NaAs [P21/c] / r2SCAN with spin–orbit coupling / VB spin splitting 0.00 meV / spin-splitting parameter α of the valence band 0.00 eV Å / magnitude of the conduction-band spin splitting 0.00 meV / spin-splitting strength α in the conduction band 0.00 eV Å
orthorhombic NH4VO3 [Pbcm] / r2SCAN+rVV10 / dE_g/dP -18.9 meV/GPa / calculated band gap volume deformation potential 0.84 eV / calculated volume deformation potential of the minimum direct band gap 0.41 eV / inverse volume compressibility 44.4 GPa
monoclinic PaOBr [C2/m] / r2SCAN+rVV10 / Br 4p electron count per atom (filled states) 5.2 / barycentre of the filled part of the Br 4p band referenced to the valence band edge Ev -4.81 eV
hexagonal Nd5Si3C [P63/mcm] / r2SCAN meta-GGA / N_5d(EF) of Nd in states/(eV·Nd atom) 0.84 / N_3p(EF) of Si in states/(eV·Si atom) 0.95 / N_2p(EF) of C in states/(eV·C atom) 0.97
cubic La12Co6Al [Im-3] / r2SCAN meta-GGA / size of the Co NMR quadrupolar coupling CQ 33.1 MHz / max. NQR freq. (Co) 7.10 MHz / Al-site Vzz 0.02 ×10²¹ V/m²
tetragonal Ni6GaSi [P4/mmm] / r2SCAN meta-GGA / Bader partial charge averaged over Ni sites -0.15 e / Bader partial charge averaged over Ga sites 0.46 e / Bader partial charge averaged over Si sites 0.47 e
tetragonal CuAgAu6 [P4/mmm] / r2SCAN meta-GGA / Bader partial charge averaged over Cu sites 0.43 e / Bader partial charge averaged over Ag sites 0.29 e / Bader partial charge averaged over Au sites -0.12 e
rhombohedral AuSnGeAs [R3m], Mössbauer hyperfine parameters of 119Sn / r2SCAN+rVV10 / Sn isomer shift δ (vs. CaSnO3 or SnO2) 2.48 mm/s / Sn quadrupole splitting -0.31 mm/s / Sn-site Vzz 3.69 ×10²¹ V/m² / EFG asymmetry (Sn) 0.00
Fe2TiO4 [C2/c] / r2SCAN+U / calculated Eg^dir 1.43 eV; vs experiment: Fe2TiO4 (Fd-3m): band gap 2.12 eV
SrRu2Al10 [Cmcm] / r2SCAN meta-GGA / V/N 16.6 A^3/atom
Rb3UF7 [Cm] / r2SCAN+U / Bader partial charge averaged over Rb sites 0.91 e / Bader partial charge averaged over U sites 2.86 e / Bader partial charge averaged over F sites -0.80 e
rhombohedral K4La3BiO8 [R-3m] / r2SCAN shifted to the HSE06 gap with spin–orbit coupling / E_onset (direct absorption, α = 1/μm) 3.90 eV / calculated onset energy in excess of the band gap Eg 0.04 eV / E_onset (direct absorption, α = 10/μm) 3.90 eV / absorption coefficient at 589 nm from direct transitions 0.00 per μm / maximum theoretical PV efficiency for a 0.5-micrometer-thick absorber (direct absorption only) 0.1 %
rhombohedral Sc3TiNb3N8 [R-3m] / r2SCAN meta-GGA / modulus of elasticity in shear 174 GPa / elastic modulus (E) 423 GPa / Poisson's ratio σ 0.21 / calculated density 5.65 g/cm3 / inverse volume compressibility 245 GPa / universal anisotropy index A^U 0.09
tetragonal YSc14Zr [P4/mmm] / r2SCAN meta-GGA / net magnetic moment μ 0.00 μB per atom
orthorhombic Cs3PdO2 [Pnnm] / r2SCAN+rVV10 / E_form -1.04 eV atom⁻¹
trigonal Rb3Mg2CdF9 [P-3m1] / HSE06 hybrid DFT / calculated E_gap 7.69 eV
monoclinic Zn2AsPO7 [Cm] / HSE06 hybrid DFT / calculated E_gap 4.73 eV
monoclinic SrY2Si2S8 [Cc] / HSE06 hybrid DFT / calculated Eg^dir 3.85 eV / calculated band gap including spin-orbit coupling 3.83 eV
ScMg2Au3 [P4/mmm] / r2SCAN meta-GGA / imaginary part of the dielectric constant due to interband transitions at 0.5 eV 108 / imaginary part of the dielectric constant due to interband transitions at 0.75 eV 53 / imaginary part of the dielectric constant due to interband transitions at 1 eV 32 / imaginary part of the dielectric constant due to interband transitions at 1.25 eV 20 / imaginary part of the dielectric constant due to interband transitions at 1.5 eV 13 / imaginary part of the dielectric constant due to interband transitions at 2 eV 13
orthorhombic TiPt2Zn [Pmmn] / r2SCAN meta-GGA / worst-axis ρ0λ 28.0 ×10⁻¹⁶ Ω m²
monoclinic C12H12CoN4O4 [C2/c] / r2SCAN+rVV10 shifted to the HSE06 gap / RI at 589 nm (10° from the c axis) 1.63 / RI at 589 nm (along b) 1.72 / n (λ = 589 nm, E nearly ⊥ bc) 1.88
As2O5 [P212121] / r2SCAN with spin–orbit coupling / VB spin splitting 0.00 meV / magnitude of the conduction-band spin splitting 0.00 meV
orthorhombic LaCu2Al4Si [Pmm2] / r2SCAN meta-GGA / real permittivity ε′ at 633 nm 2.0 / imaginary part of the relative permittivity at 633 nm 23
monoclinic SnSiF6 [C2/c], Mössbauer hyperfine parameters of 119Sn / r2SCAN meta-GGA / Sn isomer shift δ (vs. CaSnO3 or SnO2) 4.40 mm/s / Sn quadrupole splitting 0.71 mm/s / Sn-site Vzz -8.46 ×10²¹ V/m² / EFG asymmetry (Sn) 0.17
monoclinic Co3Pt [C2/m] / r2SCAN meta-GGA / mean imaginary part of the interband dielectric function from 800 to 2500 nm 50
tetragonal Mn5Ge3 [I4/mcm] / r2SCAN meta-GGA / N_3d(EF) of Mn in states/(eV·Mn atom) 0.50 / N_4s(EF) of Ge in states/(eV·Ge atom) 0.014 / N_4p(EF) of Ge in states/(eV·Ge atom) 0.16
hexagonal Tb3CuAl3Ge2 [P-62m] / r2SCAN meta-GGA / absorption cross section per unit volume of a small sphere in water from 400 to 700 nm 12 μm²/μm³ / absorption cross section per unit volume of a small sphere in water from 700 to 1350 nm 3.4 μm²/μm³
orthorhombic RbY2CuS4 [Cmcm] / r2SCAN shifted to the HSE06 gap / calculated onset energy in excess of the band gap Eg 0.58 eV / E_onset (direct absorption, α = 10/μm) 3.69 eV / absorption coefficient at 589 nm from direct transitions 0.00 per μm / maximum theoretical PV efficiency for a 0.5-micrometer-thick absorber (direct absorption only) 9.3 %
Sc3In2 [R-3m] / r2SCAN meta-GGA / 450 nm reflectance 50 % / 550 nm reflectance 49 % / 633 nm reflectance 46 % / 650 nm reflectance 46 %
orthorhombic KLiBaF4 [Cmcm] / r2SCAN shifted to the HSE06 gap / n(0) 1.49 / ε∞ 2.21 / n(589 nm) 1.50 / long-wavelength birefringence 0.010 / optical birefringence at 589 nm 0.010 / Abbe's number 96
trigonal CuInS2 (copper indium sulfide) [P3m1] / r2SCAN meta-GGA / calculated E_gap 0.00 eV; vs experiment: CuInS2 (I-42d): band gap 1.5 eV (optical absorption and thermoreflectance)
monoclinic PbPuV2O8 [C2/m] / r2SCAN+U / calculated E_gap 1.62 eV